First-principles data

PET-OMat-S (machine-learned potential) predicts that Fe2In3 (space group P-3m1) has a volume per atom of 19 Å³/atom.

DFT (PBEsol) predicts that Zr2IrRu3 (space group R-3m) (-0.75% biaxial strain in the (0001) plane) has a volume per atom of 16 Å³/atom.

EAM (force field) gives Fe$_{2}$Pt$_{2}$Ni$_{3}$ (space group #65) a volume per atom of 12 Å³/atom.

DFT (r2SCAN) predicts that Co3N (space group P6322) (-0.5% biaxial strain in the (11-20) plane) (remark: doubtful) has a volume per atom of 9 Å³/atom.

DFT (r2SCAN) predicts that orthorhombic URe$_{2}$ has a volume per atom of 18 Å³/atom. Measurements on URe2 (Cmcm) find a volume of 18.12 Å³/atom (diffraction).

PET-OMAD-S (machine-learned potential) gives ordered Ta$_{0.5}$Nb$_{0.5}$Rh$_{3}$ (space group #123) (-4.5% biaxial strain in the (001) plane) a volume per atom of 13 Å³/atom.

DFT (PBEsol) gives MnFe$_{3}$Co$_{2}$Ni$_{2}$ (space group #38) (at 5 GPa) (remark: doubtful) a volume per atom of 10 Å³/atom.

AM05+U predicts that CaNiO$_{3}$ (space group #221) has a volume per atom of 10 Å³/atom.

r2SCAN+D3(BJ) gives C$_{4}$H$_{12}$Ag$_{2}$N$_{4}$O$_{8}$Pt (space group #14) (at 1 GPa) a volume per atom of 10 Å³/atom. Experiment gives C4H12Ag2N4O8Pt (P21/c) at ambient pressure a volume of 10.39 Å³/atom (120 K, diffraction).

PET-MAD-S 1.6+D3(BJ) (machine-learned potential) predicts that Ba$_{3}$Sc$_{4}$O$_{9}$ (space group #148) has a volume per atom of 14 Å³/atom.

PET-OMat-S (machine-learned potential) gives NaTlZn$_{2}$P$_{2}$ (space group #164) a volume per atom of 23 Å³/atom.

PET-OMAD-S+D3(BJ) (machine-learned potential) predicts that tetragonal HfZrPt2AlBi (space group I-4, No. 82) (-1% [001] uniaxial strain) has a volume per atom of 20 Å³/atom.